Computed values

Q: What does PBE0@PBE give for ordered In0.5Ga0.5N (P3m1, trigonal) (3 GPa)?
A: The theoretical Eg^dir is 2.084 eV.
In experiments on In0.5Ga0.5N (alloy, wurtzite, P63mc), the band gap is 1.75 eV (film, 295 K, optical absorption).